Computed values

triclinic C10H18Br2N4Te2Sn [P-1] was studied in HSE06+D3(BJ), where its calculated electronic band gap equals 3.75 eV.
Within rev-vdW-DF2, tetragonal RuBi4Br2 [I4/m] (remark: doubtful: the cell's symmetry or starting geometry may have kept it from a lower structure) is found to have a volume per atom of 31.4 Å^3/atom.
Within SOGGA11-X, orthorhombic CsPbBr3 (uniaxial strain ∥ [010]: -0.8%) is found to have a calculated electronic band gap of 5.32 eV.
trigonal Cd4STe3 [P3m1] was studied in CAM-B3LYP, where its calculated electronic band gap equals 3.54 eV.
Within LDA (VWN), orthorhombic As2S3 [Pnma] (constrained to the As2Se3 lattice) is found to have a hole effective mass mh* harmonically averaged over directions of 1.579 m0.
Within DFT-r2SCAN, Pd8SeS [P-4] is found to have a cell length a of 5.216 Å, a unit-cell edge length c of 5.660 Å, a mass density of 10.38 g/cm^3, an average nearest-neighbor distance of 2.410 Å, a minimum first-shell coordination distance d_min of Se of 2.455 Å and a maximum first-shell bond length around selenium of 2.541 Å.
Ga3AlPBi3 [Pmm2] was studied in DFT-r2SCAN, where its electronic density of states near the Fermi level (within about 0.2 eV) equals 0.038 states/eV per atom.
tetragonal Co3AgAu3 [I4mm] was studied in EAM (force field), where its c44 equals 62.24 GPa, its Poisson's ratio from the Hill-averaged bulk and shear moduli equals 0.385, its vL (polycrystal) equals 3.839 km s⁻¹, its polycrystalline transverse sound velocity equals 1.661 km s⁻¹ and its Debye temperature derived from elastic moduli equals 229.7 K.
Within r2SCAN+rVV10, cubic Laves phase ScNi2 (uniaxial strain ∥ [001]: +1%) is found to have an electronic density of states near the Fermi level (within about 0.2 eV) of 0.684 states/eV per atom, an energy relative to the unstrained structure of 0.576 meV per atom and a tension-positive uniaxial stress of 1.406 GPa.
Within vdW-DF2, AlSiO3 [P-31m] (+0.5% biaxial strain in the (0001) plane) is found to have a calculated electronic band gap of 5.08 eV.
Experimentally, TaCo3 (Pm-3m) has a volume of 12.36 Å³/atom (diffraction). Within EAM (force field), TaCo3 [P63/mmc] is found to have a volume per atom of 12.2 Å^3/atom.
orthorhombic Hf6Co4Cu5Au [Amm2] was studied in DFT-r2SCAN, where its volume per atom equals 15.5 Å^3/atom.
Within DFT-r2SCAN, trigonal InCuTiCl6 [P312] ((0001) biaxial strain, ε = +0.75%) is found to have a volume per atom of 26.4 Å^3/atom.
half-Heusler TiNiGe was studied in DFT (LDA), where its calculated minimum direct band gap equals 1.352 eV.
Measurements on InN (F-43m) find a highest zone-centre phonon of 457 cm⁻¹ (film, Raman scattering). Within DFT (LDA), wurtzite InN (remark: without LO-TO splitting) is found to have a highest optical phonon frequency at Γ of 572 cm^-1.
Within PBEsol+DMFT, trigonal Ir7Ni2 [P-31m] is found to have a largest screened d-shell local moment in the paramagnetic phase of 0.146 μB, a largest equal-time local magnetic moment of any d shell of 1.070 μB and a quasiparticle mass enhancement factor m*/mb of 1.157.
Within PBEsol+DMFT, Ir4Ni2Pd3 [Immm] is found to have a largest screened d-shell local moment in the paramagnetic phase of 0.239 μB, a largest equal-time local magnetic moment of any d shell of 1.056 μB and a quasiparticle mass enhancement factor m*/mb of 1.260.
Within SG4, C4H9N5 [C2/c] is found to have a conduction-band effective mass of 4.61 m0.
Within DFT-HSE06, tetragonal AgAl3Bi2Se2 [P-4m2] is found to have a mass density of 5.597 g/cm^3, an average nearest-neighbor distance of 2.596 Å, a cell length a of 4.289 Å, a unit-cell edge length c of 12.33 Å and an average nearest-neighbor distance at the 4-coordinate Bi site of 2.697 Å.
orthorhombic Gd4PtHg2Ga [Pmmm] (uniaxial strain ∥ [010]: -2.25%) was studied in r2SCAN+SOC, where its net magnetization equals 3.65 μB per atom.
In experiments on TiNi3 (P63/mmc), the formation enthalpy is -140.3 kJ/mol. Within PET-OMat-S (machine-learned potential), L12 TiNi3 is found to have a ΔHf of -0.47 eV atom⁻¹.
Experiment gives unstrained SbSeI (Pnma) an optical gap of 1.63 eV (optical absorption). SbSeI [Pnma] (+2.25% biaxial strain in the (001) plane, other dimensions held) was studied in HSE06@PBE, where its calculated electronic band gap equals 2.00 eV.
orthorhombic Cu2Se3 [Immm] was studied in r2SCAN+SOC, where its electronic density of states near the Fermi level (within about 0.2 eV) equals 0.343 states/eV per atom.
Within DFT (LDA), triclinic C6H5IN2 [P-1] (under 4 GPa pressure) is found to have a calculated minimum direct band gap of 1.296 eV.
hexagonal Mg2PdAl [P63/mmc] was studied in DFT (LDA), where its electronic density of states near the Fermi level (within about 0.2 eV) equals 0.306 states/eV per atom.
Within r2SCAN+D3(BJ), trigonal HfTaSnTe6 [P3m1] (uniaxial strain ∥ [1-100]: +3%) is found to have a volume per atom of 30.6 Å^3/atom.
tetragonal AgCu [P4/mmm] (uniaxial strain ∥ [100]: -1%) was studied in BEEF-vdW, where its volume per atom equals 15.5 Å^3/atom.
orthorhombic Ba3Ti2O7 [Imm2] ((010) biaxial strain, ε = -3%) was studied in DFT-r2SCAN, where its maximum first-shell bond length around barium equals 2.841 Å and its perpendicular strain ε⊥ along the (010) normal equals 2.331 %.
Within DFT-r2SCAN, tetragonal Ti8Co7Ir [I4/mmm] is found to have a volume per atom of 13.6 Å^3/atom.
Within r2SCAN+D3(BJ), monoclinic Ge5S4Se6 [C2/m] is found to have a mass density of 4.943 g/cm^3, an average nearest-neighbor distance of 2.451 Å, a cell length a of 13.54 Å, a cell length b of 3.525 Å, a unit-cell edge length c of 13.58 Å and a β (conventional cell) of 90.31 deg.
Within MACE-MPA-0+D3(BJ) (machine-learned potential), Al5P3As2 [C2] is found to have a Debye temperature derived from elastic moduli of 447.6 K.
Within DFT-HSE06, trigonal SrRuTeO6 [P312] (-2.25% biaxial strain in (0001), no Poisson relaxation) is found to have a net magnetization of 0.22 μB per atom.